First-principles data

- PtSn3P2 [P1], -2.4% biaxial strain in the (001) plane: PBEsol DOS within ~0.4 eV of E$_{F}$ 0.167 states/eV per atom, E(ε) − E(0) 11.93 meV per atom, mean in-plane normal stress in the tension-positive convention -3.613 GPa
- TaMoS2Te2 [P-6m2]: PBE DOS within ~0.2 eV of E$_{F}$ 0.573 states/eV per atom
- AlGaNAs [P3m1, #156]: PBE (remark: doubtful: differences from other cells or methods may come from unequal k-meshes, smearings or other settings; without LO-TO splitting) highest phonon wavenumber at q = 0 (without LO–TO splitting) 646 cm⁻¹
- RuNi [P4/mmm]: PBEsol lowest optical phonon frequency at Γ (imaginary shown as negative) 184.6 cm⁻¹
- SiSn [Pmma]: GFN1-xTB (tight binding) (remark: without LO-TO splitting) highest phonon wavenumber at q = 0 (without LO–TO splitting) 461 cm⁻¹
- 3C-SiC [F-43m, #216]: non-SCC DFTB (tight binding) G$_{Hill}$ 186.1 GPa, VRH-averaged elastic modulus E 425.5 GPa, energy relative to the R3m phase -4.60 meV per atom, Hill-averaged Poisson ratio 0.143, H$_{V}$ (empirical estimate) 28.10 GPa, aggregate compressional wave velocity V$_{P}$ 11.89 km/s; vs experiment: shear modulus = 192 GPa (zinc blende (3C, beta), quoted earlier experiment), Young's modulus = 450 GPa (polycrystal, CVD, average of commercial grades), Poisson's ratio = 0.2 (chemical vapour deposited), microindentation hardness = 25.5 GPa (β), longitudinal speed of sound = 11.2 km/s (cubic)
- Co$_{3}$Pt$_{3}$Fe$_{2}$ [P-4m2, #115]: PET-OMat-S (machine-learned potential) lowest optical phonon frequency at Γ (imaginary shown as negative) 86.44 cm⁻¹
- hcp Ni [P6$_{3}$/mmc, #194], antiferromagnetic order between adjacent (0001) planes: vdW-DF-cx computed energy gap 0.00 eV; vs experiment: Ni (Fm-3m): band gap = 0 eV (a metal, no gap)
- Pb$_{3}$SnS$_{4}$ [Cmmm, #65]: CHGNet 0.3.0 (machine-learned potential) (remark: without LO-TO splitting) highest phonon wavenumber at q = 0 (without LO–TO splitting) 243 cm⁻¹
- NiW [P4/mmm, #123]: PET-OMat-S (machine-learned potential) lowest optical phonon frequency at Γ (imaginary shown as negative) 165.6 cm⁻¹
- TiSiC$_{2}$ [P3m1, #156]: r2SCAN (remark: doubtful: it includes the strain energy of another functional's geometry) formation enthalpy -0.29 eV per atom
- Al$_{3}$GaNi$_{3}$Fe [P4mm, #99]: PET-OMat-S (machine-learned potential) (remark: without LO-TO splitting) highest phonon wavenumber at q = 0 (without LO–TO splitting) 358 cm⁻¹
- B4N3P [Amm2]: HSE06 computed E$_{g}$ (direct) 1.318 eV
- LuPdIn [P-62m], +2% biaxial strain in the (0001) plane: PBEsol (remark: doubtful) E(ε) − E(0) 7.134 meV per atom
- Hg$_{3}$S$_{2}$Te [P3m1, #156]: r2SCAN compression modulus 50 GPa
- CdSnMg$_{2}$Se$_{4}$ [P4/mmm, #123]: r2SCAN DOS within ~0.2 eV of E$_{F}$ 0.073 states/eV per atom